First-principles data

With SG4, we obtain for Zr₂MnCu [Immm, no. 71] (-3% (001) biaxial strain) a volume of 15.8 Å³/atom. Calculations on TaMn2AlB4 [Pmmm] with GGA-PBEsol yield a volume of 9.2 Å³/atom. With HSE06 hybrid DFT, we obtain for Al₄SiO₄ [Cmc2₁, no. 36] a volume of 15.5 Å³/atom. Calculations on PbGe₃Si₁₄C₂ [Pm, no. 6] (-1% (100) biaxial strain) with r2SCAN meta-GGA yield a volume of 19.2 Å³/atom. Calculations on CrPt₂Cd [P4/mmm, no. 123] with r2SCAN meta-GGA yield a volume of 15.7 Å³/atom. With HSE06+D3, we obtain for C₁₁H₁₂FAtN₄O₃ [P1, no. 1] a volume of 10.2 Å³/atom. With r2SCAN meta-GGA, we obtain for D022 NbNi₃ a volume of 12.1 Å³/atom. Experimentally, NbNi3 (I4/mmm) has a volume of 12.14 Å³/atom (diffraction). With MEAM (force field), we obtain for hcp iron [P6₃/mmc, no. 194] a volume of 11.8 Å³/atom. Experiment gives Fe (Im-3m) a volume of 11.76 Å³/atom (298 K, diffraction).